First-principles data

We ran PBEsol on Cd$_5$Se$_3$Te$_2$ (R3m, No. 160) and found that its volume is 30.5 Å³ per atom.

When Al$_3$InP$_3$As (Pmm2, No. 25) is calculated with PBEsol, the volume is 22.2 Å³ per atom.

We ran r2SCAN on LiAg2Al3O6 (C2/m) (on the lattice of LiAg2Ga3O6) and found that its static dielectric constant is 10.8.

When K$_3$Br$_2$ClF$_6$ (C2/m, No. 12) is calculated with HISS, the volume is 23.8 Å³ per atom.

We ran MACE-MPA-0 (machine-learned potential) on Rh$_2$CuAl (Fm$\bar{3}$m, No. 225) and found that its volume is 13.4 Å³ per atom.

When MgAl (P4/mmm) is calculated with PBEsol (remark: without LO-TO splitting), the highest zone-center phonon frequency is 281 cm⁻¹.

When Cd$_2$Fe$_3$Si (R$\bar{3}$m, No. 166) is calculated with LDA, the density of states within about 0.2 eV of the Fermi level is 0.798 states/eV per atom, the spin polarisation near the Fermi level is -49.86 % and the largest spin moment on one atom is 1.765 μB.

We ran HSE06 on LaAgZnGa2 (I-4m2) and found that its lowest optical phonon at the zone centre (negative if imaginary) is 61.14 cm⁻¹.

When SbAsS$_2$F$_2$ (Pmn2$_1$, No. 31) is calculated with SCAN+rVV10, the hole mass (harmonic mean over directions) is 0.893 m_e.

We ran r2SCAN on Sc$_3$MgGa$_2$ (P4/mmm, No. 123) (using the Sc$_3$ZnGa$_2$ cell parameters) (remark: without LO-TO splitting) and found that its highest zone-center phonon frequency is 301 cm⁻¹.

We ran PBEsol on Ba2LaRuO6 (R-3) (+1.5% biaxial strain in the (0001) plane) (remark: not the ground state) and found that its largest spin moment on one atom is 1.670 μB, its energy relative to the unstrained cell is 4.088 meV/atom and its mean in-plane stress, positive in tension is 2.865 GPa. Measurements on unstrained Ba2LaRuO6 (P-1) find an ordered moment of 1.96 μB (powder, for Ru, neutron diffraction).

We ran HISS on AlIn$_3$O$_4$ (Amm2, No. 38) and found that its shear modulus (Hill average) is 35.86 GPa, its Young's modulus (Hill average) is 97.08 GPa, its highest zone-centre vibration of the computed cell is 683.5 cm⁻¹, its energy of mixing from InO and AlO in the I4/mmm structure is -16.11 meV/atom, its Poisson's ratio (Hill average) is 0.354 and its longitudinal speed of sound in a polycrystal is 5.362 km/s.

We ran GFN1-xTB (tight binding) on B$_4$P$_2$AsSb (P$\bar{4}$m2, No. 115) (remark: without LO-TO splitting) and found that its highest zone-center phonon frequency is 750 cm⁻¹.

When BeCdZn$_2$S$_4$ (R3m, No. 160) is calculated with PBEsol, the elastic Debye temperature is 339.1 K.

When AgCu$_2$VSe$_4$ (P$\bar{4}$2m, No. 111) is calculated with PBEsol+U, the volume is 23.5 Å³ per atom.

When Hg$_2$SnGeAs$_4$ (I$\bar{4}$2m, No. 121) is calculated with MS1, the formation energy is 0.00 eV per atom.